DFT results

[GGA-PBEsol] Ni3Si in P63/mmc: V/N = 10.4 Å³ per atom
[AM05] K₂ZnGeCl₆ in #146: V/N = 34.5 Å³ per atom
[r²SCAN] RbKNa₂Se₂ in #99: V/N = 30.0 Å³ per atom
[HISS+SOC] SnGe₃Si₈ in #156: V/N = 21.5 Å³ per atom
[SevenNet-l3i5 (machine-learned potential)] InBiSb₂O₆ in #7: V/N = 19.2 Å³ per atom
[GGA-PBEsol] FeSi-type RhSn: V/N = 16.9 Å³ per atom; vs observed: volume = 16.92 Å³/atom (diffraction)
[r²SCAN] ordered Sr₀.₅Ca₀.₅I₂ in #65: V/N = 45.9 Å³ per atom
[PET-OMat-S (machine-learned potential)] CsCl-type RhIn in Pm-3m, +0.8% biaxial strain in the (110) plane: V/N = 17.1 Å³ per atom; vs observed: unstrained RhIn (Pm-3m): volume = 16.32 Å³/atom (diffraction)
[GGA-PBEsol] CsIF6 in R-3, +2% biaxial strain in the (10-10) plane: V/N = 20.3 Å³ per atom
[PET-OMat-S (machine-learned potential)] Pb₄SSe₂Te in #10: V/N = 30.6 Å³ per atom
[GGA-PBEsol] Gd₆TeO₁₂ in #148: V/N = 13.9 Å³ per atom
[GGA-PBEsol] AgPb₂Br₅ in #15, P = 1 GPa: V/N = 27.6 Å³ per atom; vs observed: AgPb2Br5 (C2/c) at ambient pressure: volume = 29.22 Å³/atom (diffraction)
[HSE] VMo₂Mn in #216: V/N = 13.6 Å³ per atom
[rVV10] CrSiTe₃ (chromium silicon tritelluride) in #148, +0.8% axial strain in the [11̄00] direction: V/N = 28.5 Å³ per atom
[vdW-DF-C09] ordered SnS₀.₂₅Se₀.₇₅ in #166: V/N = 26.6 Å³ per atom
[r2SCAN+D3(BJ)] Rb₂CaMgBi₂ in #115: V/N = 38.2 Å³ per atom